Simulation summary

TiV2P in Cmcm by DFT-r2SCAN => density of states at the Fermi level 0.51 per eV per atom
Mg2Pt2Zn3 in #12 by DFT-r2SCAN => Pt 5d projected DOS at the Fermi level (states/eV per Pt atom) 0.18, Zn 3d projected DOS at the Fermi level (states/eV per Zn atom) 0.009
NaTlBr2 in R-3m by r2SCAN+rVV10 shifted to the HSE06 gap => long-wavelength refractive index 1.98, optical permittivity ε_opt 3.93, n at 589 nm 2.06, double refraction at long wavelengths 0.073, double refraction for 589 nm light 0.087, Vd 19
AgCdRhCl6 in #163 by DFT-r2SCAN => energy above hull (E_hull) 13 meV atom⁻¹, cohesive energy 2.89 eV per atom, density 4.28 g/cc
Cs2Ni2PdS4 in Fmmm by r2SCAN+rVV10 => me* 1.20 m0
K2Mo2O7 in #12 by DFT-r2SCAN => electron effective mass me* at 20° to [10−1] 5.7 m0, conduction-band effective mass along the [101] axis 7.6 m0, me* along b 38 m0
Ti2Ni2Cu2InGa in P-4m2 by DFT-r2SCAN => unscreened Drude plasma energy 3.10 eV, smallest eigenvalue of the unscreened plasma frequency tensor 2.94 eV, lowest bulk plasmon energy 14.50 eV, absorptance averaged over the solar spectrum in the opaque limit 49 %, daylight transmittance of a 10 nm film 29 %, width of the energy range where the principal components of Re ε differ in sign 0.00 eV
dolomite (CaMg(CO3)2) by DFT-r2SCAN => linear pressure coefficient of Eg 15.0 meV/GPa, theoretical dE_g/d ln V -1.42 eV, theoretical aV (lowest direct gap) -1.01 eV, B 94.6 GPa; vs experimental value: bulk modulus 94.8 GPa (Voigt-Reuss-Hill average of ultrasonic constants)
SrScPd2 in #123 by DFT-r2SCAN => absolute value of the nuclear quadrupole coupling constant of scandium 10.2 MHz, frequency of the uppermost Sc NQR line 2.19 MHz, palladium electric field gradient (Vzz) -2.20 ×10²¹ V/m², ηQ(Pd) 0.00, absolute value of the nuclear quadrupole coupling constant of palladium 35.0 MHz, frequency of the uppermost Pd NQR line 10.5 MHz
TaMnCo in #74 by DFT-r2SCAN => tantalum electric field gradient (Vzz) -4.35 ×10²¹ V/m², ηQ(Ta) 0.45, absolute value of the nuclear quadrupole coupling constant of tantalum 333 MHz, frequency of the uppermost Ta NQR line 69.9 MHz, manganese electric field gradient (Vzz) -2.38 ×10²¹ V/m², ηQ(Mn) 0.31
CaCuAu in #12 by DFT-r2SCAN => single-crystal elastic constant C46 5.6 GPa
double perovskite Sr2TmRuO6 by DFT-r2SCAN => Pugh's ductility index (B/G) 2.01, longitudinal sound velocity 6.24 km/s, shear wave velocity 3.41 km/s, mean sound velocity vm 3.80 km/s, TD 477 K, minimum lattice thermal conductivity κ_min 1.3 W/mK
HoCo3Ga2 in #191 by DFT-r2SCAN (remark: 4f moments left out) => d ln M/d ln V 1.47, B 134 GPa
Ru3Pt2 in #12 by DFT-r2SCAN => density of states at the Fermi level 1.07 per eV per atom
Li2CoRh2O6 in #12 by r2SCAN+U => absolute value of the nuclear quadrupole coupling constant of cobalt 30.2 MHz, frequency of the uppermost Co NQR line 6.46 MHz, rhodium electric field gradient (Vzz) -8.61 ×10²¹ V/m², ηQ(Rh) 0.07
Zr6TiSb2 in #189 by DFT-r2SCAN => E_f -0.5 eV per atom
Ca3NiPd in P21/m by DFT-r2SCAN => ⟨V_Bader⟩(Ca) 16.5 Å3, ⟨V_Bader⟩(Ni) 28.1 Å3, ⟨V_Bader⟩(Pd) 47.0 Å3
C17H22N2O2 in #1 by r2SCAN+rVV10 => first-neighbor distance r(H–N) 1.01 angstrom, first-neighbor distance r(C–H) 1.08 angstrom, first-neighbor distance r(C–O) 1.26 angstrom, nearest-neighbour C–C distance 1.39 angstrom
K2LiInMo3O12 in P21 by DFT-r2SCAN => me* 2.30 m0
Pd4Pt3Ga in #12 by DFT-r2SCAN => unscreened Drude plasma energy 4.82 eV, smallest eigenvalue of the unscreened plasma frequency tensor 3.87 eV, lowest bulk plasmon energy 23.40 eV, LSPR quality factor −ε′/ε″ (λ = 633 nm) 0.63, absorptance averaged over the solar spectrum in the opaque limit 29 %, daylight transmittance of a 10 nm film 22 %
ScAuGe in #62 by DFT-r2SCAN => Ge 4p orbital occupancy per atom 3.4, germanium 4p band centre (filled states only, Fermi level at zero) -3.53 eV
Li4Cr2Si3O10 in #15 by r2SCAN+U => E_f -2.6 eV per atom
Mg3Pt12In in P4/mmm by DFT-r2SCAN => Pt 5d projected DOS at the Fermi level (states/eV per Pt atom) 0.90, In 5s projected DOS at the Fermi level (states/eV per In atom) 0.16, In 5p projected DOS at the Fermi level (states/eV per In atom) 0.13
Ni3AuAl2 in #123 by DFT-r2SCAN => Ni 3d orbital occupancy per atom 9.0, nickel 3d band centre (filled states only, Fermi level at zero) -1.98 eV, Au 5d orbital occupancy per atom 9.7, gold 5d band centre (filled states only, Fermi level at zero) -4.75 eV, Al 3p orbital occupancy per atom 2.4, aluminum 3p band centre (filled states only, Fermi level at zero) -4.48 eV